crystal & space group & system & theory & remark & cell volume per atom [Å³/atom] & measured \\
\hline
Al3 In1 N2 P2 & P3m1, #156 & - & MACE-MPA-0 (machine-learned potential) & - & 16.8 & - \\
Ba2 Cd1 Sn2 Zn1 & C2/m, #12 & - & MACE-MPA-0 (machine-learned potential) & - & 33.6 & - \\
Al1 O4 W1 & Cmmm, #65 & - & PET-OMat-S (machine-learned potential) & doubtful: it relaxed to a cell whose proportions differ from the given one's by over 8% & 10.6 & Al1 O4 W1 (C2/m): volume 9.78 Å³/atom (diffraction) \\
Cd2 Pb1 S2 Se1 & Cm, #8 & - & r²SCAN & - & 29.3 & - \\
As1 Ga1 In3 P3 & Cm, #8 & -1.2% biaxial strain in the (001) plane & HSE06 & - & 24.6 & - \\
N1 O2 Sc1 Ti1 & I2$_{1}$2$_{1}$2$_{1}$, #24 & - & HSE06 & - & 10.7 & - \\
Sn1 Ta1 V2 & Cmcm, #63 & - & PBEsol & - & 15.9 & - \\
Pb7 Te8 Zn1 & Pmmm, #47 & - & PBEsol & - & 32.1 & - \\
magnesium metavanadate (MgV$_{2}$O$_{6}$) & C2/m, #12 & -1.6% biaxial strain in the (001) plane & PET-MAD-S 1.6+D3(BJ) (machine-learned potential) & - & 12.4 & unstrained MgV2O6 (C2/m): volume 11.28 Å³/atom (diffraction) \\
Al1 B2 P3 & P3m1, #156 & -0.75% uniaxial strain along [0001] & HSE06 & - & 14.2 & - \\
Cl2 H1 Rb3 & P-3m1, #164 & - & r²SCAN & - & 33.4 & - \\
tin disulfide (SnS$_{2}$) & Pa-3, #205 & - & r²SCAN & - & 26.2 & - \\
Al1 As1 In2 P2 & Cm, #8 & at 1 GPa & HSE06 & - & 24.4 & - \\
Ti2VMoN2 & Imm2 & -1% uniaxial strain along [001] & r²SCAN & - & 11.8 & - \\
MgMnP & P4/nmm & - & LDA & doubtful: it relaxed to a cell whose proportions differ from the given one's by over 8% & 13.7 & - \\
nitrogen (N) & Cmcm, #63 & - & rev-vdW-DF2 & doubtful: two programs disagree under rev-vdW-DF2 & 21.3 & - \\